Ca-Zn-Ga compound Ca2ZnGa3 [P-6m2, hexagonal] by r2SCAN meta-GGA -> E_f -0.51 eV per atom
SrCu2GeSe4 [Ama2, orthorhombic] by r²SCANh -> E_f -0.86 eV per atom
K2Ce2Se5 [Cmce] by r²SCAN+rVV10 -> E_f -1.76 eV per atom
Ca-Cu compound Ca4Cu [C2/m, monoclinic] by r2SCAN meta-GGA -> E_f -0.05 eV per atom
magnesium cadmium zinc oxide Mg30CdZnO32 [P4/mmm, tetragonal] by r2SCAN meta-GGA -> E_f -2.86 eV per atom
PtTe2 [P-3m1] by r2SCAN meta-GGA -> E_f -0.43 eV per atom; vs expt.: formation enthalpy = -81 kJ/mol (powder, 298.15 K, calorimetry)
Hg4Se3S [P-4m2] by r2SCAN meta-GGA -> E_f -0.24 eV per atom
Al6C3N2 [R-3m, rhombohedral] by r2SCAN meta-GGA -> E_f -0.68 eV per atom
nickel manganese oxide Ni3MnO6 [Cmmm, orthorhombic] by r²SCAN+U -> E_f -1.14 eV per atom
hafnium zirconium nitride Hf2ZrN4 [Pnma, orthorhombic] by r2SCAN meta-GGA -> E_f -1.84 eV per atom
Bi4TeS2 [R-3m] by r²SCAN+D4 -> E_f -0.22 eV per atom
Bi2Se3 [Pnma] by HSE06+D3 -> E_f -0.42 eV per atom; vs expt.: Bi2Se3 (R-3m): formation enthalpy = -145.5 kJ/mol (298.15 K)
zinc titanium nitride (ZnTiN2) [P3m1, trigonal] by r2SCAN meta-GGA -> E_f -1.02 eV per atom
Y-Ni-Rh compound Y4Ni3Rh [Pmm2, orthorhombic] by r2SCAN meta-GGA -> E_f -0.49 eV per atom
chromium(II) orthosilicate (Cr2SiO4) [Fddd, orthorhombic] by r²SCAN+rVV10 -> E_f -2.38 eV per atom
LiLuTeS [P3m1, trigonal] by r2SCAN meta-GGA -> E_f -1.74 eV per atom